Computed values

Compound, Symmetry, System, experimental value, Theory, Remark, Result
MoTi3N4, #47, -, -, HISS, -, theoretical bandgap energy 0.00 eV
CuCdScS3, #8, keeping the CuCdGaS3 lattice, -, HISS, -, theoretical bandgap energy 2.94 eV
Au2In2S3Se, #5, -, -, r²SCAN+SOC, -, E_f -0.44 eV atom⁻¹
Ge2SSeTe2, #5, keeping the Sn2SSeTe2 lattice, -, B1WC, -, theoretical minimum vertical band gap 1.199 eV
Ba4Te3O, #221, -, -, r²SCAN, -, hole eff. mass (directional harmonic avg.) 1.380 m_0
LiLa2AuO2Te2, #115, -, -, r²SCAN+D4, -, lowest optical phonon frequency at Γ (imaginary shown as negative) 33.26 cm⁻¹; mean clamped-ion dielectric constant 7.661; directionally averaged long-wavelength refractive index 2.768
MoGaOCl4, C2, -, -, TASK, -, largest local magnetic moment (spin contribution) 0.971 μB
HgSn4S5, #166, keeping the PbSn4S5 lattice, -, r²SCAN, -, density of states within about 0.2 eV of the Fermi energy 0.061 states/eV per atom
ordered ScSe0.5S0.5, #166, -, -, PBEsol, -, second-order elastic constant C13 73.51 GPa; second-order elastic constant C33 151.4 GPa; second-order elastic constant C44 76.06 GPa; ν_H 0.280; longitudinal wave velocity of the polycrystalline aggregate 6.034 km s⁻¹; polycrystalline transverse sound velocity 3.334 km s⁻¹
HgTlGaSnBr4, #8, -, -, HSE06, -, theoretical bandgap energy 2.26 eV
V3S2, #139, at 6 gigapascals, -, rVV10, without LO-TO splitting, top zone-centre optical mode 404 cm⁻¹
BaLa2O2, #139, -, -, r²SCAN, -, volume per atom 34.9 Å³/atom
PtCu2Al, P2/m, -, -, HSEsol, -, density of states within about 0.2 eV of the Fermi energy 0.235 states/eV per atom; avg. Fermi velocity v_F 8.674 10⁵ m/s
BaMoBiO6, #149, -, -, PBEsol+U+SOC, -, density of states within about 0.2 eV of the Fermi energy 0.303 states/eV per atom
InGaAl2N4, #166, at 20 gigapascals, -, PET-OMAD-S (machine-learned potential), -, volume per atom 8.9 Å³/atom
Cd5S3Te2, I-4m2, -, -, MVS, -, theoretical minimum vertical band gap 1.683 eV
Au3GeBi2, #139, -, -, PBEsol, -, density of states within about 0.2 eV of the Fermi energy 0.429 states/eV per atom
HfNi4Ga, #65, -, -, PBEsol, -, E_f -0.45 eV atom⁻¹
La3H2FCl6, Cm, -, -, vdW-DF2, -, volume per atom 24.6 Å³/atom
CdPbF6, #148, keeping the MgPbF6 lattice, -, HSE06, -, theoretical bandgap energy 4.53 eV
Zr2GaN, #194, keeping the Ti2GaN lattice, -, SCAN+rVV10, -, theoretical bandgap energy 0.00 eV
MgCdZnSe3, #160, -, -, HSE06, -, volume per atom 26.2 Å³/atom
ordered W0.25Mo0.75N, #164, -, -, r²SCAN+SOC, -, density of states within about 0.2 eV of the Fermi energy 0.342 states/eV per atom
HfInN2, #123, -, -, PET-OMAD-S (machine-learned potential), -, VRH shear modulus G 90.76 GPa; Hill Young's modulus E_H 237.5 GPa; frequency of the highest optical mode at Γ in the computed cell 506.3 cm⁻¹; energy relative to the composition-weighted average of HfN and InN in their Fm-3m forms 162.1 meV per atom; ν_H 0.308; longitudinal wave velocity of the polycrystalline aggregate 5.470 km s⁻¹
AgIn5Te8, #111, -, "AgIn5Te8 (alloy, I-42m): band gap 0.99 eV (UV-vis absorption)", HSE06, -, theoretical minimum vertical band gap 1.115 eV
ordered Hg0.2Cd0.8Se, #160, -, -, PET-MAD-S 1.6 (machine-learned potential), -, second-order elastic constant C44 12.60 GPa; ν_H 0.361; longitudinal wave velocity of the polycrystalline aggregate 3.351 km s⁻¹; polycrystalline transverse sound velocity 1.562 km s⁻¹; Θ_D (elastic) 170.3 K
Sr2CN2F2, P-3m1, -, -, PBEsol, -, theoretical bandgap energy 3.77 eV
FeIr3Al2, #164, -, -, PBEsol, -, density of states within about 0.4 eV of the Fermi energy 0.676 states/eV per atom; degree of spin polarisation around E_F -64.04 %; frequency of the highest optical mode at Γ in the computed cell 397.0 cm⁻¹; largest local magnetic moment (spin contribution) 3.101 μB
MnCu2Sb, Fm-3m, -, -, HSE06, -, density of states within about 0.2 eV of the Fermi energy 0.363 states/eV per atom; degree of spin polarisation around E_F -31.61 %; largest local magnetic moment (spin contribution) 4.423 μB
ordered Mg0.25Zn0.75O, #215, -, -, GAM, -, lowest optical phonon frequency at Γ (imaginary shown as negative) 152.2 cm⁻¹
TaTiRu4Rh2, P4/mmm, -, -, r²SCAN, -, density of states within about 0.2 eV of the Fermi energy 1.009 states/eV per atom
TiNb2Si2C5, P3m1, -, -, PBEsol, -, E_f -0.02 eV atom⁻¹